Formula	Symmetry	Case	Method	Remark	Result	measured
NbRu₃O₈ (niobium ruthenium oxide)	Cmmm, orthorhombic	-3% strain applied along the [100] axis	LDA	-	density of electronic states g(E) within roughly 0.4 eV on either side of the Fermi level 0.584 states/eV per atom	-
NaLiY₂S₄ (sodium lithium yttrium sulfide)	P-1, triclinic	P-1 ordering	MACE-MPA-0+D3(BJ) (machine-learned potential)	-	bulk modulus B0 54 GPa	-
RbAgO (rubidium silver oxide)	P4/nmm, tetragonal	-	PBEsol	-	electron effective mass 0.64 m_0	-
LiLa2TaO6	P21/c	-1% biaxial strain in the (001) plane	PBEsol	-	volume per atom 12.6 Å³ per atom	-
Cr2PI	Pmn21	-	PBE	-	volume per atom 19.9 Å³ per atom	-
ordered Mg₀.₅Zn₀.₅F₂	Cmmm, orthorhombic	-	r2SCAN	-	calculated Eg 5.80 eV	-
Cd₃SSeTe	Cm, monoclinic	-	Stillinger-Weber (force field)	-	Voigt–Reuss–Hill shear modulus 27.58 GPa; E_Hill 69.93 GPa	-
t-zirconia	-	+2.4% (001) biaxial strain	rigid-ion Morse (force field)	doubtful	strain energy 28.09 meV atom⁻¹; direction-averaged in-plane stress σip (positive for tension) 16.30 GPa	-
Mg2CdPI2Cl	P4/mmm	-	PET-OMAD-S (machine-learned potential)	-	volume per atom 25.7 Å³ per atom	-
manganese arsenide (MnAs)	P6₃/mmc, hexagonal	-	LDA	-	density of electronic states g(E) within roughly 0.2 eV on either side of the Fermi level 0.783 states/eV per atom; mean Fermi speed 3.181 10⁵ m/s; spin polarization near EF -19.16 %; largest local magnetic moment (spin contribution) 2.375 Bohr magnetons	ordered moment 3.3 μB (for Mn, 4 K, neutron diffraction)
Bi2Se2Te	I-4m2	-	PBEsol	-	calculated density 6.595 g/cm³; mean nearest-neighbour distance 2.870 Å; unit-cell parameter a 4.381 Å; c-axis length 18.45 Å; average first-shell bond length around the Bi site 2.932 Å	Bi2Se2Te (tetradymite structure, R-3m): density 7.94 g/cm³ (from X-ray cell)
cadmium ferrite (CdFe₂O₄)	I4₁/amd, tetragonal	-	PBEsol	without LO-TO splitting	highest Γ-point phonon frequency 615 cm-1	CdFe2O4 (Fd-3m): highest zone-centre phonon 644 cm⁻¹ (powder, Raman)
TiTaSi₂ (titanium tantalum silicide)	P-6m2, hexagonal	+1.2% strain applied along the [001] axis	PBE	-	density of electronic states g(E) within roughly 0.2 eV on either side of the Fermi level 0.473 states/eV per atom; mean Fermi speed 6.034 10⁵ m/s	-
GaAgSeS	I2₁2₁2₁, orthorhombic	-1% (001) biaxial strain	r2SCAN	-	directionally averaged hole effective mass (harmonic mean) 0.410 m_0; strain energy 0.897 meV atom⁻¹; direction-averaged in-plane stress σip (positive for tension) -0.593 GPa	-
FeB-type NiY	Pnma, orthorhombic	pressurized to 5 GPa	SCAN	-	density of electronic states g(E) within roughly 0.2 eV on either side of the Fermi level 0.663 states/eV per atom	-
SnMg₂SiO₆	R3, rhombohedral	-	PBE+U	-	electron effective mass 0.37 m_0	-
InBAl₂P₄	Pm, monoclinic	cell parameters taken from InBAl₂As₄	LDA	-	mean nearest-neighbour distance 2.265 Å; average first-shell bond length around the P site 2.334 Å	-
SnSi₃C₂Ge₂	Pmm2, orthorhombic	+2% (001) biaxial strain	r2SCAN	-	density of electronic states g(E) within roughly 0.2 eV on either side of the Fermi level 0.212 states/eV per atom; strain energy 7.621 meV atom⁻¹; direction-averaged in-plane stress σip (positive for tension) 3.594 GPa	-
Ni4NbZrSi4	Cmmm	-	PBE	-	calculated Eg 0.00 eV	-
wurtzite zinc selenide	P6₃mc, hexagonal	-0.5% strain applied along the [0001] axis	PBEsol	-	ε(0) 10.0	unstrained ZnSe (zincblende, F-43m): static permittivity 9.2
AuBe5-type ZrNi5	F-43m	+2.4% biaxial strain in the (111) plane	PBE	-	calculated Eg 0.00 eV	unstrained ZrNi5 (AuBe5 type, F-43m): band gap 0 eV (a metal, no gap)
SnGeSSe	Pm, monoclinic	+1% (001) biaxial strain	PBEsol	-	electron effective mass 0.35 m_0	-
ScGa₂Y₃N₆ (scandium gallium yttrium nitride)	Cm, monoclinic	-	HSE06	-	calculated min. direct gap 2.853 eV	-
GeSi₂	P-3m1, trigonal	-2.4% strain applied along the [1-100] axis	PET-MAD-S 1.6 (machine-learned potential)	without LO-TO splitting	highest Γ-point phonon frequency 500 cm-1	-